DFT results

| compound | symmetry | case | theory | calculated band gap Eg [eV] | measured |
|---|---|---|---|---|---|
| MgInSnBi | - | thin (110)-oriented layer, about 7 Å thick (on the ordered crystal's own axes) | HSE06 | 0.00 | - |
| MgLu2B6 | P6/mmm | - | r²SCAN | 0.00 | - |
| Ti4Ir2Co | R-3m | (10-11) surface, 10.9 Å film | GGA-PBEsol | 0.00 | - |
| Ca2AgAuPb4 | P-4m2 | - | GGA-PBEsol | 0.00 | - |
| Mg8Rh2Au | C2/m | - | HSE06 | 0.00 | - |
| Sr5Ta2Sb2O15 | P3m1 | - | HSE06 | 4.68 | - |
| Ti2RuAl3 | P6_3/mmc | (10-10) surface, 4.4 Å film | r²SCAN | 0.00 | - |
| ordered Cd0.2Hg0.8S0.2Se0.8 | Imm2 | (0 1 0) surface, 6.5 Å film | HSE06 | 1.36 | - |
| Cs2NaCrF6 | Fm-3m | (1 1 0) surface, 12.2 Å film | HSEsol | 5.03 | - |
| Bi4TeSe3S2 | Cm | - | HSE06+D3 | 0.81 | - |
| Y2PtSi | Amm2 | - | r2SCAN+SOC | 0.00 | - |
| manganese aluminum germanide | I4mm | - | HSE06 | 1.86 | MnAlGe (P4/nmm): band gap = 0 eV (metallic, no gap) |
| Sr2GeO4 | Fddd | (010) surface, 13.0 Å film | HISS | 4.94 | - |
| MgScNi | P4/mmm | (1 1 0) surface, 9.0 Å film | HSEsol | 0.00 | - |
| LaZn4 | Cmcm | (1 1 0) surface, 15.9 Å film | HSE06 | 0.00 | - |
| ordered CsCuS0.5Se0.5 | Amm2 | (0 1 0) surface, 10.7 Å film | HSE06 | 1.93 | - |